[r2SCAN+U] Cs₃MnF₇ in P4/mbm: maximum phonon frequency = 661 1/cm, highest LO phonon frequency at Γ = 654 1/cm, average phonon frequency = 225 1/cm, Θ_D from the first moment of the phonon DOS = 431 K, largest phonon DOS gap = 159 1/cm, zero-point energy (ZPE) = 41.8 meV per atom
[r2SCAN+rVV10] Ca₅SnSe₆ in C2/m: maximum phonon frequency = 259 1/cm, highest LO phonon frequency at Γ = 259 1/cm, average phonon frequency = 142 1/cm, Θ_D from the first moment of the phonon DOS = 273 K, largest phonon DOS gap = 0 1/cm, zero-point energy (ZPE) = 26.4 meV per atom
[r2SCAN+U] ZnScCrO₄ in Imma: maximum phonon frequency = 687 1/cm, highest LO phonon frequency at Γ = 674 1/cm, average phonon frequency = 378 1/cm, Θ_D from the first moment of the phonon DOS = 724 K, largest phonon DOS gap = 0 1/cm, zero-point energy (ZPE) = 70.2 meV per atom
[r2SCAN+rVV10] Sr₄BiPO in I4mm: maximum phonon frequency = 423 1/cm, highest LO phonon frequency at Γ = 366 1/cm, average phonon frequency = 147 1/cm, Θ_D from the first moment of the phonon DOS = 282 K, largest phonon DOS gap = 36 1/cm, zero-point energy (ZPE) = 27.4 meV per atom
[r2SCAN meta-GGA] KSbO₂ in C2/c: maximum phonon frequency = 657 1/cm, highest LO phonon frequency at Γ = 657 1/cm, average phonon frequency = 263 1/cm, Θ_D from the first moment of the phonon DOS = 505 K, largest phonon DOS gap = 38 1/cm, zero-point energy (ZPE) = 48.9 meV per atom
[r2SCAN+rVV10] BaHI in P4/nmm: maximum phonon frequency = 914 1/cm, highest LO phonon frequency at Γ = 914 1/cm, average phonon frequency = 302 1/cm, Θ_D from the first moment of the phonon DOS = 579 K, largest phonon DOS gap = 567 1/cm, zero-point energy (ZPE) = 56.1 meV per atom
[r2SCAN meta-GGA] CsGaH₄ in Pnma: maximum phonon frequency = 1858 1/cm, highest LO phonon frequency at Γ = 1858 1/cm, average phonon frequency = 686 1/cm, Θ_D from the first moment of the phonon DOS = 1316 K, largest phonon DOS gap = 924 1/cm, zero-point energy (ZPE) = 127.5 meV per atom
[r2SCAN+rVV10] AuTa2F12 in P-1: maximum phonon frequency = 738 1/cm, highest LO phonon frequency at Γ = 737 1/cm, average phonon frequency = 284 1/cm, Θ_D from the first moment of the phonon DOS = 544 K, largest phonon DOS gap = 35 1/cm, zero-point energy (ZPE) = 52.7 meV per atom
[r2SCAN meta-GGA] BaIn₄ in I4/mmm: maximum phonon frequency = 170 1/cm, average phonon frequency = 88 1/cm, Θ_D from the first moment of the phonon DOS = 168 K, largest phonon DOS gap = 24 1/cm, zero-point energy (ZPE) = 16.3 meV per atom, isochoric specific heat capacity (298 K) = 0.205 J g⁻¹ K⁻¹
[r2SCAN meta-GGA] Hf₅GaSb₃ in P6₃/mcm: maximum phonon frequency = 238 1/cm, average phonon frequency = 133 1/cm, Θ_D from the first moment of the phonon DOS = 256 K, largest phonon DOS gap = 0 1/cm, zero-point energy (ZPE) = 24.8 meV per atom, isochoric specific heat capacity (298 K) = 0.163 J g⁻¹ K⁻¹
[r2SCAN+U] Ta₂VO₆ in C2/m: maximum phonon frequency = 898 1/cm, highest LO phonon frequency at Γ = 859 1/cm, average phonon frequency = 370 1/cm, Θ_D from the first moment of the phonon DOS = 710 K, largest phonon DOS gap = 41 1/cm, zero-point energy (ZPE) = 68.8 meV per atom
[r2SCAN meta-GGA] ordered ZnSe₀.₅S₀.₅ in R3m: maximum phonon frequency = 333 1/cm, highest LO phonon frequency at Γ = 333 1/cm, average phonon frequency = 182 1/cm, Θ_D from the first moment of the phonon DOS = 350 K, largest phonon DOS gap = 17 1/cm, zero-point energy (ZPE) = 33.9 meV per atom
[r2SCAN meta-GGA] LaAuOS in Cmme: maximum phonon frequency = 522 1/cm, highest LO phonon frequency at Γ = 522 1/cm, average phonon frequency = 200 1/cm, Θ_D from the first moment of the phonon DOS = 384 K, largest phonon DOS gap = 35 1/cm, zero-point energy (ZPE) = 37.3 meV per atom
[r2SCAN meta-GGA] TlCuZrSe₃ in Cmcm: maximum phonon frequency = 245 1/cm, highest LO phonon frequency at Γ = 245 1/cm, average phonon frequency = 121 1/cm, Θ_D from the first moment of the phonon DOS = 232 K, largest phonon DOS gap = 0 1/cm, zero-point energy (ZPE) = 22.5 meV per atom
[r2SCAN meta-GGA] Ag₂Al₂SnS₆ in C2/m: maximum phonon frequency = 453 1/cm, highest LO phonon frequency at Γ = 453 1/cm
[r2SCAN+U] CaMnRuO₆ in P312 (remark: may be too low, without LO-TO splitting): maximum phonon frequency = 706 1/cm
[r2SCAN meta-GGA] BaGa₂Ge₂O₈ in P2₁/c: maximum phonon frequency = 902 1/cm, highest LO phonon frequency at Γ = 902 1/cm, average phonon frequency = 380 1/cm, Θ_D from the first moment of the phonon DOS = 729 K, largest phonon DOS gap = 124 1/cm, zero-point energy (ZPE) = 70.7 meV per atom
[r2SCAN meta-GGA] EuPS₃ in P2₁/c: maximum phonon frequency = 613 1/cm, highest LO phonon frequency at Γ = 613 1/cm, average phonon frequency = 240 1/cm, Θ_D from the first moment of the phonon DOS = 460 K, largest phonon DOS gap = 104 1/cm, zero-point energy (ZPE) = 44.6 meV per atom
[r2SCAN meta-GGA] SrTiSi₃O₉ in P6̄c2: maximum phonon frequency = 1130 1/cm, average phonon frequency = 484 1/cm, Θ_D from the first moment of the phonon DOS = 929 K, largest phonon DOS gap = 90 1/cm, zero-point energy (ZPE) = 90.1 meV per atom, isochoric specific heat capacity (298 K) = 0.626 J g⁻¹ K⁻¹
[r2SCAN+rVV10] Tl₄PbI₆ in Pbam: maximum phonon frequency = 112 1/cm, average phonon frequency = 54 1/cm, Θ_D from the first moment of the phonon DOS = 103 K, largest phonon DOS gap = 0 1/cm, zero-point energy (ZPE) = 10.0 meV per atom, isochoric specific heat capacity (298 K) = 0.153 J g⁻¹ K⁻¹
[r2SCAN+U] Ti2VO5 in C2/c: maximum phonon frequency = 788 1/cm, highest LO phonon frequency at Γ = 777 1/cm, average phonon frequency = 380 1/cm, Θ_D from the first moment of the phonon DOS = 728 K, largest phonon DOS gap = 0 1/cm, zero-point energy (ZPE) = 70.6 meV per atom
[r2SCAN+rVV10] TlGaSe2 in I4/mcm: maximum phonon frequency = 276 1/cm, average phonon frequency = 121 1/cm, Θ_D from the first moment of the phonon DOS = 232 K, largest phonon DOS gap = 12 1/cm, zero-point energy (ZPE) = 22.5 meV per atom, isochoric specific heat capacity (298 K) = 0.222 J g⁻¹ K⁻¹
[r2SCAN+rVV10] ordered Mg₀.₅Hg₀.₅Se in P1: maximum phonon frequency = 330 1/cm, highest LO phonon frequency at Γ = 330 1/cm, average phonon frequency = 141 1/cm, Θ_D from the first moment of the phonon DOS = 271 K, largest phonon DOS gap = 8 1/cm, zero-point energy (ZPE) = 26.3 meV per atom
[r2SCAN+U] La₃MoO₇ in P2₁2₁2₁: maximum phonon frequency = 782 1/cm, highest LO phonon frequency at Γ = 782 1/cm, average phonon frequency = 298 1/cm, Θ_D from the first moment of the phonon DOS = 571 K, largest phonon DOS gap = 18 1/cm, zero-point energy (ZPE) = 55.3 meV per atom
[r2SCAN meta-GGA] ST12 germanium: maximum phonon frequency = 285 1/cm, average phonon frequency = 175 1/cm, Θ_D from the first moment of the phonon DOS = 336 K, largest phonon DOS gap = 0 1/cm, zero-point energy (ZPE) = 32.6 meV per atom, isochoric specific heat capacity (298 K) = 0.321 J g⁻¹ K⁻¹ [experimental value: Ge (Fd-3m): Debye temperature = 374 K (compiled low-temperature limit)]
[r2SCAN meta-GGA] Sr₂Rh₅B₄ in Fmmm: maximum phonon frequency = 668 1/cm, average phonon frequency = 273 1/cm, Θ_D from the first moment of the phonon DOS = 524 K, largest phonon DOS gap = 77 1/cm, zero-point energy (ZPE) = 50.8 meV per atom, isochoric specific heat capacity (298 K) = 0.315 J g⁻¹ K⁻¹
[r2SCAN meta-GGA] Co₇Ir in Fm3̄m: maximum phonon frequency = 281 1/cm, average phonon frequency = 193 1/cm, Θ_D from the first moment of the phonon DOS = 370 K, largest phonon DOS gap = 0 1/cm, zero-point energy (ZPE) = 35.9 meV per atom, isochoric specific heat capacity (298 K) = 0.306 J g⁻¹ K⁻¹
[r2SCAN meta-GGA] Na₅Nd₄Si₄O₁₆F in I4̄: maximum phonon frequency = 1032 1/cm, highest LO phonon frequency at Γ = 1031 1/cm, average phonon frequency = 376 1/cm, Θ_D from the first moment of the phonon DOS = 721 K, largest phonon DOS gap = 274 1/cm, zero-point energy (ZPE) = 69.9 meV per atom
[r2SCAN+rVV10] Tl2CdSnTe4 in I-42m: maximum phonon frequency = 194 1/cm, highest LO phonon frequency at Γ = 194 1/cm, average phonon frequency = 81 1/cm, Θ_D from the first moment of the phonon DOS = 156 K, largest phonon DOS gap = 23 1/cm, zero-point energy (ZPE) = 15.1 meV per atom
[r2SCAN meta-GGA] KNbS2 in P63/mmc: maximum phonon frequency = 410 1/cm, highest LO phonon frequency at Γ = 410 1/cm, average phonon frequency = 231 1/cm, Θ_D from the first moment of the phonon DOS = 444 K, largest phonon DOS gap = 29 1/cm, zero-point energy (ZPE) = 43.0 meV per atom
[r2SCAN meta-GGA] Cu₂HgGeSe₃S in Cm (remark: may be too low, without LO-TO splitting): maximum phonon frequency = 342 1/cm
[r2SCAN+U] CrHfNbO₆ in P4₂nm: maximum phonon frequency = 818 1/cm, average phonon frequency = 377 1/cm, Θ_D from the first moment of the phonon DOS = 724 K, largest phonon DOS gap = 25 1/cm, zero-point energy (ZPE) = 70.2 meV per atom, isochoric specific heat capacity (298 K) = 0.400 J g⁻¹ K⁻¹